GGA-PBE predicts that PdCs2 (space group P63/mmc) has an energy of formation of 0.10 eV per atom.
r2SCAN+U predicts that CrFeNaO5 (space group C2/c) has a computed band gap of 1.20 eV.
r2SCAN+U predicts that CoF4 (space group P2/c) has a volume of 12.1 Å³ per atom.
GGA-PBE gives PdTiSb (space group P4/nmm) a volume of 18.7 Å³ per atom.
r2SCAN+U gives InFeZnO4 (space group R3m) a gain of the lowest order found, collinear or not, over the try's own of 13.4 meV per magnetic atom, a gain of a non-collinear order with the crystal held of 17.5 meV per magnetic atom, an angle between the nearest spins that lie on no one line of 120 °, a gain of a non-collinear order over the lowest collinear one of 13.4 meV per magnetic atom, a gain of a non-coplanar order over the lowest flat or collinear one of 0.0 meV per magnetic atom and a lead of the lowest order, collinear or not, over parallel spins of 210 meV per magnetic atom.
r²SCAN gives Mn2CaP2 (space group P-3m1) a density of 3.60 g/cm³, an energy above competing phases of -143 meV/atom and a cohesive energy of 4.05 eV/atom.
HSE predicts that MnAc2PbO6 (space group P21/c) has a net moment of 0.00 μB per atom.
r²SCAN predicts that zircon-type ScVO4 (space group I41/amd) has a shear modulus of 47 GPa and a Young's modulus of 129 GPa.
HSE gives V2Tl8O9 (space group R-3m) a computed band gap of 1.89 eV.
r2SCAN+U gives Fe3CoO6 (space group C2) a computed least direct gap of 1.12 eV.
r²SCAN predicts that Y3Mn2Co13 (space group Cmmm) has a largest atomic moment of 3.43 μB, a magnetisation of 1.25 T, a size of the spin polarisation at Fermi level of 64 % and a lead of parallel spins over the best other order of 52 meV per magnetic atom.
r²SCAN gives U5C3S2 (space group R-3m) a volume of 18.0 Å³ per atom.
r2SCAN+rVV10 gives Cs3(OH)3·2H2O (space group Cm) a net moment of 0.00 μB per atom.
r2SCAN+rVV10 predicts that Ba2NaAsTe (space group P4/nmm) has a net moment of 0.00 μB per atom.
GGA-PBE gives high-temperature clinoenstatite (MgSiO3) (space group C2/c) a density of 3.17 g/cm³, an energy above competing phases of 17 meV/atom and a cohesive energy of 5.87 eV/atom. In the lab, MgSiO3 (high clinoenstatite (triclinic)) shows a density of 3.075 g/cm³ (298 K).
GGA-PBE gives BiNaTe2 (space group R-3m) a volume of 33.7 Å³ per atom.
r²SCAN predicts that ReIr4Be4Si (space group R3m) has a density of 14.93 g/cm³, a cohesive energy of 6.09 eV/atom and a states at Fermi level of 0.52 per eV per atom.
r2SCAN+rVV10 predicts that Gd3NaAs2S2 (space group R-3m) has a volume of 24.4 Å³ per atom.
HSE predicts that RbBF4 (space group P4/n) has a computed band gap of 10.37 eV.
r²SCAN gives GaRh2UGe (space group P4/nmm) a net moment of 0.00 μB per atom.
r²SCAN predicts that U3CS2 (space group P-3m1) has an energy given off on taking up solid Fe of 0.00 eV per atom and a mass that the first step takes up as Fe of 0.0 %.
r2SCAN+rVV10 gives Pb2BiO2I3 (space group P4mm) an energy of formation of -0.97 eV per atom.
r2SCAN+rVV10 predicts that Mn2I3Br (space group P3m1) has an energy of formation of -0.90 eV per atom.
r2SCAN+rVV10 gives ScMn3RbTe5 (space group P21) a largest atomic moment of 4.39 μB, a magnetisation of 0.00 T and a lead of parallel spins over the best other order of -110 meV per magnetic atom.
r²SCAN predicts that HPC-Bi2O3 has a density of 10.15 g/cm³, an energy above competing phases of 52 meV/atom and a cohesive energy of 3.85 eV/atom. In experiments on Bi2O3 (P21/c), the cohesive energy is 1735.6 kJ/mol (298.15 K, enthalpy of atomisation at 298 K). In experiments on Bi2O3 (α, P21/c), the density is 9.4 g/cm³ (X-ray density).
r²SCAN predicts that TaReN (space group P4/nmm) has an energy of formation of -0.78 eV per atom.
HSE predicts that w-InN has a computed band gap of 0.67 eV. In experiments on it, the band gap is 0.7 eV (photoluminescence).
r²SCAN predicts that Ta2Li8S9 (space group P-1) has an energy of formation of -1.31 eV per atom.
HSE predicts that PaCsTe3 (space group Pm-3m) has a computed band gap of 0.83 eV.
HSEsol gives ZrCl2 (space group Pnma) a computed band gap of 1.04 eV.
G0W0@r2SCAN gives K3P (space group P-3c1) a computed least direct gap by G0W0 with spin-orbit coupling of 1.12 eV and a computed excess of the least direct gap over the band gap by G0W0 with spin-orbit coupling of 0.10 eV.
GGA-PBE gives AlRh5Hf2B2 (space group P4/mbm) a volume of 13.5 Å³ per atom.